Simulation summary

1. Sc3FeGa3Ge2 (P-62m), +1% biaxial strain in the (10-10) plane: r2SCAN volume 17.1 Å³/atom
2. Pb2Mg6Se7S (Cm): r2SCAN volume 22.5 Å³/atom
3. monoclinic Hf3Te2Se (C2/m): BEEF-vdW volume 25.0 Å³/atom
4. tetragonal Cr8Ni (I4/mmm): r2SCAN volume 11.3 Å³/atom
5. orthorhombic Pb3ZnSe3Te (Pmm2): MACE-MPA-0 (machine-learned potential) volume 37.5 Å³/atom
6. tetragonal Sr2CuO2ClI (I4mm): PBEsol volume 20.0 Å³/atom
7. monoclinic C4H6S2 (P21/c): r²SCAN+D3(BJ) volume 11.4 Å³/atom
8. triclinic C12H36Cl12O6S6Tc3 (P-1), at a pressure of 3 GPa: rVV10 volume 11.4 Å³/atom
9. antiperovskite Ba3SnO (Pm-3m), +1.5% biaxial strain in the (001) plane: SCAN+rVV10 volume 32.7 Å³/atom [expt.: unstrained Ba3SnO (Pm-3m): volume 32.34 Å³/atom (diffraction)]
10. tetragonal LuAlH4F2 (I4/mmm): r2SCAN volume 13.8 Å³/atom
11. monoclinic TiVSn2S8 (P2/m), +2% equibiaxial strain in (001): r²SCAN+D3(BJ) volume 21.5 Å³/atom
12. Tl2MnFCl3 (Immm): CHGNet 0.3.0 (machine-learned potential) (remark: not the ground state) volume 26.5 Å³/atom